compound & space group & system & theory & remark & result & experimental value \\
\hline
PdFeO$_{2}$ & R$\bar{3}$m & - & HSE06 hybrid DFT & - & calculated bandgap 0.00 eV & - \\
LuMn$_{2}$Sn$_{2}$ & I4/mmm & - & HSE06 hybrid DFT & not the ground state & calculated bandgap 0.00 eV & - \\
Mn2WMgB4 & Pmmm & - & SevenNet-l3i5 (machine-learned potential) & - & volume 9.7 A^3/atom & - \\
PInO$_{3}$ & Pnma & - & GAM & doubtful & m$_{e}$* 2.49 m_0 & - \\
SrHfSe3 & Cmcm & - & HSE06 hybrid DFT & - & calculated direct band gap 1.145 eV & - \\
Mg$_{3}$VIr$_{4}$ & R$\bar{3}$m & - & DFT (PBEsol) & - & volume 14.2 A^3/atom & - \\
NbAu$_{6}$Ag & C2/m & - & PBEsol+DMFT & - & largest paramagnetic-state d-shell local moment at long times 0.318 μ_B; max. instantaneous d moment 1.835 μ_B; quasiparticle mass enhancement 1.139 & - \\
SnPb$_{3}$O$_{6}$ & R3 & - & r2SCAN+rVV10 & - & bulk modulus 53 GPa & - \\
ZrSnPtSe$_{3}$Te$_{3}$ & Cm & under biaxial strain of +2.4% in the (100) plane, other dimensions fixed & rVV10 & - & electronic density of states near the Fermi level (within about 0.4 eV) 0.325 states/eV per atom; total energy per atom referenced to zero strain 11.31 meV atom⁻¹; average in-plane stress (σ$_{xx}$ + σ$_{yy}$)/2 (tensile > 0) 2.621 GPa & - \\
CuAgCdGeSe$_{2}$Te$_{2}$ & P1 & - & DFT (PBEsol) & - & heat of formation -0.20 eV/atom & - \\
Ca$_{6}$Cd$_{2}$N & Fm$\bar{3}$m & - & DFT (PBEsol) & - & volume 27.6 A^3/atom & - \\
SO$_{2}$ & Aea2 & - & HSE12s & - & calculated bandgap 4.73 eV & - \\
Cd$_{2}$OSe & P4/nmm & - & SevenNet-0 (machine-learned potential) & - & volume 19.2 A^3/atom & - \\
Fe$_{5}$Ga & P4/mmm & constrained to the Fe$_{5}$Si lattice & r2SCAN meta-GGA & - & bulk modulus 193 GPa & - \\
MnCo$_{4}$Fe$_{4}$ & I4/mmm & - & MEAM (force field) & - & lowest optical phonon frequency at Γ (imaginary shown as negative) 148.7 cm⁻¹ & - \\
W$_{2}$Mo$_{2}$S$_{2}$Te$_{5}$Se & Cm & biaxial ε$_{∥}$ = +3%, (001) plane & r2SCAN+D3(BJ) & - & volume 24.4 A^3/atom & - \\
monoclinic Cu2ZnGeS2Te2 & No. 5 & under biaxial strain of +2.4% in the (001) plane & HSE06 hybrid DFT & - & lattice parameter a 12.92 angstrom; lattice parameter b 5.808 angstrom; lattice constant c 5.550 angstrom; density ρ 5.179 g/cm³; mean nearest-neighbor separation 2.400 angstrom; shortest bond length from Cu to its first coordination sphere 2.357 angstrom & - \\
La$_{2}$Pt$_{8}$NiPd & P6/mmm & biaxial ε$_{∥}$ = +1%, (10$\bar{1}$0) plane & r2SCAN meta-GGA & - & lattice constant c 17.48 angstrom; density ρ 15.11 g/cm³; mean nearest-neighbor separation 2.712 angstrom; shortest bond length from Pd to its first coordination sphere 2.724 angstrom; longest Pd–X distance (X = first-shell neighbor) 2.737 angstrom; relative change in the (10$\bar{1}$0) interplanar spacing -0.949 % & - \\
Ca$_{6}$Mg$_{2}$CN & P4/mmm & pressure: 0.5 GPa & optPBE-vdW & - & calculated bandgap 0.00 eV & - \\
Cl & Pbca & at 4 GPa & HSE06+D3 & - & longest Cl–X distance (X = first-shell neighbor) 1.964 angstrom; ΔV/V$_{0}$ -29.35 % & - \\
Se & C2/c & pressure: 8 GPa & r2SCAN+D3(BJ) & - & volume 22.3 A^3/atom & Se (P21/c) at ambient pressure: volume = 29.25 Å³/atom (150 K, diffraction) \\
V7Cu & I4/mmm & - & MACE-MPA-0 (machine-learned potential) & - & bulk modulus 158 GPa & - \\
ScAg$_{2}$O$_{4}$ & I4$_{1}$/a & - & MACE-MPA-0 (machine-learned potential) & - & bulk modulus 143 GPa & - \\
Rb$_{2}$ZnGeSe$_{4}$ & P4$_{2}$/mcm & - & r2SCAN meta-GGA & - & ΔE relative to the I$\bar{4}$2m configuration 139.3 meV atom⁻¹ & - \\
Ti$_{2}$Au$_{2}$AlTl & P$\bar{4}$m2 & - & DFT-LDA & - & orientationally averaged effective hole mass (harmonic average) 0.915 m_0; polycrystalline shear modulus in the Voigt-Reuss-Hill approximation 49.51 GPa; Young's modulus E in the Hill approximation 132.1 GPa; c$_{11}$ 208.8 GPa; c$_{12}$ 82.11 GPa & - \\
PNO & I2$_{1}$2$_{1}$2$_{1}$ & - & r2SCAN meta-GGA & - & transverse sound velocity v$_{t}$ of the polycrystalline aggregate 4.675 km s⁻¹; Debye temperature Θ$_{D}$ from the average sound velocity 658.0 K & - \\
Co$_{2}$AgSn$_{4}$ & R$\bar{3}$m & - & PET-OMat-S (machine-learned potential) & - & heat of formation -0.04 eV/atom & - \\
AlB2-type CrB$_{2}$ & - & biaxial ε$_{∥}$ = -1%, (0001) plane & AM05 & - & electronic density of states near the Fermi level (within about 0.2 eV) 0.841 states/eV per atom; average v$_{F}$ 2.950 10⁵ m/s; maximum local spin moment 0.039 μ_B & CrB2 (P6/mmm): ordered moment = 0.5 μB (for Cr, in a cycloidal order, by neutron scattering, on a very thin sample) \\
HgBr2 & Cmc21 & - & DFT-LDA & doubtful: it relaxed to a cell whose proportions differ from the given one's by over 8% & volume 27.7 A^3/atom & volume = 32.73 Å³/atom (diffraction) \\
Pb$_{4}$MnSe$_{2}$Te$_{3}$ & I4mm & biaxial ε$_{∥}$ = +1.2%, (001) plane & HSE06 hybrid DFT & not the ground state & relative change in the (001) interplanar spacing -0.229 % & - \\
chalcopyrite CuAlSe$_{2}$ & I$\bar{4}$2d & biaxial ε$_{∥}$ = +1.5%, (100) plane & optB86b-vdW+U & - & calculated direct band gap 1.389 eV & unstrained CuAlSe2 (chalcopyrite, I-42d): band gap = 2.7 eV (298 K) \\
BeZn3TeS3 & Ima2 & - & HSE06 hybrid DFT & - & strong-absorption onset (α = 10 μm⁻¹) 4.157 eV; reflectivity at 589 nm 18.64 %; real part of the complex refractive index at 589 nm 2.520; extinction coefficient κ (λ = 589 nm) 0.007; real part of the complex refractive index at 193 nm 3.348; extinction coefficient κ (λ = 193 nm) 2.095 & - \\